With MS1, we obtain for BaZrWO6 (P312) a mh* (harmonic average over directions) of 1.191 m_e.
Calculations on AlS (P63/mmc) (at 1.5 GPa) with rVV10 yield an average volume per atom of 21.3 Å3/atom.
With rSCAN, we obtain for BaAg2Se2 (P-3m1) (remark: doubtful: it includes the strain energy of another functional's geometry) a formation energy of -1.01 eV atom⁻¹.
With r2SCAN+D3(BJ), we obtain for MgTe (P-3m1) an average volume per atom of 32.8 Å3/atom. In experiments on MgTe (P63mc), the volume is 32.42 Å³/atom (diffraction).
Calculations on Ta2W4Mo (R-3m) (ε_[0001] = +0.8%, uniaxial) with EAM (force field) yield an average volume per atom of 16.4 Å3/atom.
Calculations on Ca3Ru2Au (P4/mmm) with hybrid DFT (HSE06) (remark: doubtful) yield a formation energy of 0.07 eV atom⁻¹.
With PET-OMat-S (machine-learned potential), we obtain for NiAu2Zn (P4mm) (remark: without LO-TO splitting) a highest-frequency Γ mode without LO–TO splitting of 207 cm^-1.
Calculations on CoNiZnSi (F-43m) with hybrid DFT (HSE06) (remark: doubtful) yield a lowest zone-center optical phonon frequency (negative if imaginary) of 206.8 cm^-1.
With DFT (r2SCAN), we obtain for Sc4SnO2Se (P-6m2) a formation energy of -2.09 eV atom⁻¹.
Calculations on CrNi3S4 (P-43m) with DFT (r2SCAN) yield an average volume per atom of 17.3 Å3/atom.
Calculations on InGaN2 (R-3m) (lattice parameters set to ScGaN2 values) with hybrid DFT (HSE06) yield a computed Eg of 2.10 eV. In experiments on In0.5Ga0.5N (alloy, wurtzite, P63mc), the band gap is 1.75 eV (film, 295 K, optical absorption).
Calculations on Ag5AuIn2 (I4/mmm) with DFT (r2SCAN) yield a formation energy of -0.07 eV atom⁻¹.
With PET-OMAD-S (machine-learned potential), we obtain for Zr2PtRuSi2 (Pmn21) an arithmetic mean of the Voigt and Reuss shear moduli of 89.70 GPa, a polycrystalline Young's modulus (Hill) of 230.7 GPa, a Poisson's ratio (Voigt–Reuss–Hill average) of 0.286, a longitudinal wave velocity of the polycrystalline aggregate of 5.669 km s⁻¹, a vt (polycrystal) of 3.103 km s⁻¹ and a Debye temperature from elastic constants of 409.8 K.
Calculations on ScCuOTe (P4/nmm) with PET-OMAD-S (machine-learned potential) yield an average volume per atom of 16.5 Å3/atom.
Calculations on ZnInAlS4 (I-4) with DFT (PBEsol) yield a lowest zone-center optical phonon frequency (negative if imaginary) of 90.44 cm^-1, an average high-frequency dielectric constant of 5.966, an average lattice thermal conductivity at 300 K of 8.621 W m⁻¹ K⁻¹, a basal-plane (⊥ c) lattice thermal conductivity at T = 300 K of 8.370 W m⁻¹ K⁻¹, an orientation-averaged phonon thermal conductivity at 300 K for isotopically pure material of 8.781 W m⁻¹ K⁻¹ and a n∞ (orientational average) of 2.442.
With hybrid DFT (HSE06), we obtain for BiTe3 (P4/mmm) (remark: doubtful) a D(E) averaged from about 0.2 eV below to about 0.2 eV above EF of 0.453 states/eV per atom.
With WC, we obtain for trigonal BaSi2 (P-3m1) (-0.75% biaxial strain in the (11-20) plane) a D(E) averaged from about 0.2 eV below to about 0.2 eV above EF of 0.336 states/eV per atom and an average electron speed at the Fermi level of 5.534 10⁵ m/s.
Calculations on Cd4Hg2S3TeSe2 (Cm) (ε_biax = -3.6% in the (001) plane) with SevenNet-0 (machine-learned potential) yield a lowest zone-center optical phonon frequency (negative if imaginary) of 11.27 cm^-1.
With hybrid DFT (HSE06), we obtain for RbVBr6 (C2/m) (remark: doubtful) an electron band mass of 1.76 m_e.
Calculations on Mo4ZnC2P (P-6m2) (lattice parameters set to Nb4ZnC2P values) with DFT (PBEsol) yield a ρph(300 K) in the ab plane of 53.66 μΩ cm, a c-axis ρe-ph at 300 K of 341.4 μΩ cm, an EPC constant λ of 0.955 and a mean free path of electrons at 300 K of 1.846 nm.
Calculations on Ti2NbC (C2/m) with DFT (PBEsol) yield an average volume per atom of 13.9 Å3/atom.
With PET-OMat-S (machine-learned potential), we obtain for Sc2ZrN2 (Immm) an average volume per atom of 14.3 Å3/atom.
With DFT (PBEsol), we obtain for LuTaSe4 (P2/c) (remark: without LO-TO splitting) a highest-frequency Γ mode without LO–TO splitting of 265 cm^-1.
Calculations on wurtzite magnesium selenide (P63mc) (ε_biax = -2.4% in the (10-10) plane) with DFT (PBEsol) yield a lowest zone-center optical phonon frequency (negative if imaginary) of 51.20 cm^-1, an average lattice thermal conductivity at 300 K of 13.48 W m⁻¹ K⁻¹, a basal-plane (⊥ c) lattice thermal conductivity at T = 300 K of 12.78 W m⁻¹ K⁻¹, a lattice contribution to the c-axis thermal conductivity at 300 K of 14.88 W m⁻¹ K⁻¹ and an orientation-averaged phonon thermal conductivity at 300 K for isotopically pure material of 14.23 W m⁻¹ K⁻¹.
With r2SCAN+D4, we obtain for Zn2Al3InO8 (R-3m) an average high-frequency dielectric constant of 3.477, a n∞ (orientational average) of 1.865 and an optical anisotropy Δn (ne − no) of 0.078.
With hybrid DFT (HSE06), we obtain for MgIn2GeN4 (I-42m) (-1.5% biaxial strain in the (100) plane, other dimensions held) an avg. NN distance rNN of 1.954 Å, a smallest first-neighbour distance of germanium of 1.860 Å and a maximum distance from Ge to its first-shell neighbors of 1.860 Å.
Calculations on BaSrN6Cl2 (Pm) with DFT (PBEsol) yield an arithmetic mean of the Voigt and Reuss shear moduli of 21.33 GPa, a polycrystalline Young's modulus (Hill) of 54.76 GPa, a maximum zone-centre vibrational frequency of the computational cell of 2144 cm^-1, a mixing enthalpy with respect to P21/m BaN3Cl and P21/m SrN3Cl of 5.591 meV per atom, a Poisson's ratio (Voigt–Reuss–Hill average) of 0.283 and a longitudinal wave velocity of the polycrystalline aggregate of 4.441 km s⁻¹.
Calculations on Sn3HfO8 (Immm) (lattice parameters set to Sn3GeO8 values) with HISS yield a computed Eg (direct) of 5.515 eV.
Calculations on CaMgScWO6 (Cm) with DFT (PBEsol) yield an incompressibility of 174 GPa.
With r2SCAN+rVV10, we obtain for TaNi (P4/mmm) (on the lattice of TaPd) a D(E) averaged from about 0.2 eV below to about 0.2 eV above EF of 0.858 states/eV per atom, an average electron speed at the Fermi level of 4.548 10⁵ m/s, a spin polarisation near the Fermi level of -2.08 %, a maximum spin magnetic moment on a single atom of 0.301 μ_B, an isotropically averaged Drude plasma energy of 5.972 eV and a bare in-plane plasma frequency ωp,ab of 6.207 eV.
With HISS, we obtain for Ti2TaS5Se (P3m1) (under 3 GPa) a computed Eg of 0.00 eV.
With DFT (PBEsol), we obtain for Cd2Zn4SeS5 (P1) an electron band mass of 0.14 m_e.